Computed values

Crystal & Symmetry & System & Functional & Remark & Result & experimental value \\
\hline
Co₃Ni₂ & C2/m, #12 & - & LDA & doubtful: it includes the strain energy of another functional's geometry & formation energy 0.0 eV per atom & - \\
Pd2Se3S & P21 & -1% uniaxial strain along [010] & rev-vdW-DF2 & - & V/N 21 Å³/atom & - \\
Ti₃VO₈ & P2/m, #10 & - & HSE06 & - & total magnetic moment per atom 0.1 μB per atom & - \\
cristobalite-type boron orthophosphate & - & +0.75% biaxial strain in the (001) plane & r2SCAN & - & V/N 11 Å³/atom & unstrained BPO4 (I-4): volume = 10.38 Å³/atom (diffraction) \\
GeCO₄ & C2, #5 & - & PBE & - & V/N 14 Å³/atom & - \\
gallium(III) antimonide (GaSb) & P4/mmm, #123 & - & optB88-vdW & doubtful & mean Fermi speed 8.376 10⁵ m/s & - \\
In₂Al₄NP₅ & Cm, #8 & - & HSE06 & - & calculated E_g (direct) 0.659 eV & - \\
CuInGeSe₄ & I4̄, #82 & -2% biaxial strain in the (001) plane & SevenNet-0+D3(BJ) (machine-learned potential) & - & strain energy E_s 1.968 meV/atom; mean in-plane stress σ_∥ (positive = tensile) -0.647 GPa & - \\
Cs₂HgSe & Fm3̄m, #225 & - & vdW-DF-C09 & - & hole effective mass (harmonic mean over directions) 0.917 m0; G_H 10.77 GPa; VRH-averaged elastic modulus E 28.21 GPa; elastic stiffness c11 29.82 GPa; elastic stiffness c12 22.16 GPa & - \\
antifluorite potassium monoxide & - & - & PBEsol & - & G_H 14.19 GPa; VRH-averaged elastic modulus E 36.98 GPa; elastic stiffness c11 67.50 GPa; elastic stiffness c12 13.07 GPa; elastic stiffness c44 8.89 GPa & - \\
CsLiNb₂O₆ & R32, #155 & - & MACE-MPA-0 (machine-learned potential) & - & V/N 14 Å³/atom & - \\
MnZn3 & Cmmm & on the lattice of MnCu3 & PBEsol & - & mean nearest-neighbour distance 2.550 Å; average distance from the Zn site to its 12 nearest neighbors 2.559 Å & - \\
FeN & Fm-3m & on the lattice of VN & HSE06 & - & calculated E_g 0.0 eV & - \\
B₂Al₃P₂As₃ & Imm2, #44 & - & revTPSS & - & CBM effective mass 0.36 m0 & - \\
WSeTe & - & 2D sheet, +1% biaxial strain in its plane & Stillinger-Weber (force field) & - & strain energy E_s 2.608 meV/atom; average in-plane stress (tensile positive) 1.215 N/m & - \\
HfZrP₂I₂ & - & 2D sheet & PBEsol & - & mean nearest-neighbour distance 2.673 Å; z_max − z_min of the atomic positions 3.251 Å; unit-cell parameter a 3.829 Å; b-axis lattice constant 6.628 Å; average distance from the I site to its 3 nearest neighbors 3.023 Å & - \\
Fe2TiO5 & Cmc21 & - & PBE & - & unit-cell parameter a 3.738 Å; b-axis lattice constant 10.01 Å; length of lattice vector c 9.992 Å; D_calc 4.258 g/cc; mean nearest-neighbour distance 1.928 Å; shortest Ti–X distance (X in the first shell) 1.890 Å & Fe2TiO5 (pseudobrookite, Cmcm): density = 4.36 g/cm³ \\
SiGe & P3m1 & on the lattice of SiSn & PBE & - & mean nearest-neighbour distance 2.616 Å; average distance from the Ge site to its 4 nearest neighbors 2.637 Å & - \\
BaSrHfSnO₆ & I4̄, #82 & - & PBE & doubtful & length of lattice vector c 8.347 Å; average distance from the Hf site to its 6 nearest neighbors 2.083 Å & - \\
Ag₂CoAl & P3m1, #156 & - & PET-OMat-S (machine-learned potential) & without LO-TO splitting & ω_max(Γ) 318 1/cm & - \\
B₂PN & P4̄m2, #115 & - & HSE03 & - & calculated E_g 1.0 eV & - \\
ZnH2O2 & - & sheet & PBEsol & - & z_max − z_min of the atomic positions 3.982 Å; unit-cell parameter a 3.178 Å; average distance from the Zn site to its 6 nearest neighbors 2.100 Å & - \\
copper antimony diselenide (CuSbSe₂) & P3m1, #156 & - & PBE & - & D(E) averaged from about 0.2 eV below to about 0.2 eV above E_F 0.492 states/eV per atom; mean Fermi speed 4.038 10⁵ m/s & - \\
Si₆C₅Ge & Cm, #8 & +2.4% biaxial strain in the (001) plane & PBE & - & unit-cell parameter a 14.57 Å; b-axis lattice constant 3.248 Å; length of lattice vector c 6.484 Å; D_calc 3.352 g/cc; mean nearest-neighbour distance 1.959 Å; shortest Ge–X distance (X in the first shell) 2.249 Å & - \\